First-principles data

Ni-Ag-Al compound NiAgAl3 (P3m1, no. 156), under biaxial strain of +3.6% in the (0001) plane | PBE | atomic volume: 16.8 Å³ per atom
tantalum rhenium selenide TaReSe4 (P-6m2, no. 187) | optB88-vdW | atomic volume: 22.1 Å³ per atom
NbZrHfVO8 (I-4, no. 82), at 6 GPa | r²SCAN | atomic volume: 10.5 Å³ per atom
Th2SbN2 (I4/mmm, no. 139) | PBEsol | atomic volume: 21.9 Å³ per atom [measured: volume 22.25 Å³/atom (diffraction)]
Sn2CGe (P3m1, no. 156) | PET-OMat-S (machine-learned potential) | atomic volume: 22.8 Å³ per atom
magnesium copper oxide Mg3CuO4 (Pm-3m, no. 221) | SevenNet-0 (machine-learned potential) | atomic volume: 9.6 Å³ per atom
3C-silicon carbide (F-43m, no. 216), at 5 GPa | LDA | atomic volume: 9.9 Å³ per atom [measured: SiC (F-43m) at ambient pressure: volume 10.35 Å³/atom (diffraction)]
Ni2In-type rubidium sulfide (P63/mmc, no. 194) | SevenNet-l3i5 (machine-learned potential) | atomic volume: 34.4 Å³ per atom [measured: Rb2S (Fm-3m): volume 37.31 Å³/atom (diffraction)]